CaCuF4 (I4/mcm): calculated and measured properties

Lattice constant c. Calculations give 10.25 Å with DFT-PBEsol and 10.43 Å with DFT-PBE. Experiment gives 10.32 Å (KBrF4 type).

Volume. Calculations give 12.45 Å³/atom with DFT-r2SCAN, 12.44 Å³/atom with r²SCAN+U, 12.37 Å³/atom with DFT-PBEsol, 13.15 Å³/atom with CHGNet 0.3.0 (machine-learned potential), 12.27 Å³/atom with r²SCAN+U+rVV10, 13.1 Å³/atom with DFT-PBE, 12.7 Å³/atom with DFT-HSE06 and 12.28 Å³/atom with r²SCAN+rVV10. Measurements give 12.43 Å³/atom (diffraction).

Lattice constant a. Calculations give 5.383 Å with DFT-PBEsol and 5.493 Å with DFT-PBE. Experiment gives 5.377 Å (KBrF4 type).